DFT results

LDA gives Ni4SiGeO8 [F-43m] (remark: doubtful: it includes the strain energy of another functional's geometry) a formation energy referenced to the Fd-3m phases of Ni2SiO4 and Ni2GeO4 of 1.106 meV/atom.
PBEsol predicts that Cu_{Rh} in RuRhAl2 [P4/mmm] (substituted fraction x = 1/8) has a density of states N(E) averaged over approximately E_F ± 0.4 eV of 0.325 states/eV per atom.
MACE-MPA-0 (machine-learned potential) predicts that a MnFe2(10-10) slab [P-3m1] (10.2 Å thick film) has a surface formation energy of 2.75 J/m².
PBE predicts that Pd substituting for Cu (site 2 of 2) in BaCu [P63/mmc] (6.25% Pd) has a unit cell dimension a of 4.496 Å, a unit-cell parameter c of 16.52 Å, an average of the 3 shortest interatomic distances from the doping site of 2.658 Å and a volumetric strain based on volume per atom of 0.069 %.
PBEsol gives a (10-10) film of Ag (about 7 Å thick, with In for the outermost Ag) an average nearest-neighbour interatomic distance of 2.838 Å, a vertical distance between the top and bottom atoms of 6.717 Å and a d_NN between a substituted site and the rest of the film of 2.892 Å.
PBEsol gives a MgZrSb2(11-20) slab [R-3m] (6.0 Å thick film) a calculated energy band gap of 0.00 eV.
optB88-vdW predicts that a sheet of NbWS2Se2 [Cm] (2 layers) (remark: doubtful) has a work function φ of 6.06 eV.
r²SCAN+rVV10+SOC gives a MnP-type PdSi(001) slab (15.2 Å thick film) (remark: doubtful: it includes the strain energy of another functional's geometry) a surface formation energy of 1.97 J/m².
PET-OMat-S (machine-learned potential) predicts that an atomically thin sheet of VCrBr6 (remark: doubtful: the cell and its end members may not have kept one structure) has a mixing energy relative to isostructural CrBr3 and VBr3 sheets of 6.513 meV/atom.
PBEsol predicts that the (110) surface of FeCoPtNi [Pmm2] (4.2 Å film) has a work function φ of 5.21 eV.
HSE06 gives an AgBiS(010) slab [Pnma] (6.6 Å thick film) an ionization potential (IP) of 5.22 eV.
r2SCAN gives neutral N_{C} (next to 2 Nb and 4 Ti) in Ti2NbCN2 [Amm2] (24-atom supercell, referenced to the pure elements) a defect formation enthalpy ΔH_f of -1.43 eV.
rev-vdW-DF2 gives an atomically thin sheet of 2H-MoTe2 [P6_3/mmc] (thickness 1 layer) a calculated energy band gap of 1.13 eV. In the lab, MoTe2 (P63/mmc) shows an optical gap of 1.1 eV (nanostructure, 1 layer, absorption spectrum).
PBEsol predicts that the (100) surface of LaTiSi2 [Pmn21] (3.7 Å film) has a surface formation energy of 1.34 J/m².
PBEsol predicts that the (010) surface of Hf2CN [Pmmn] (6.9 Å film) has a density of states N(E) averaged over approximately E_F ± 0.2 eV of 0.234 states/eV per atom.
PET-OMAD-S+D3(BJ) (machine-learned potential) predicts that Zn3CdS4 [P-43m] has a V/N of 19.9 A^3/atom.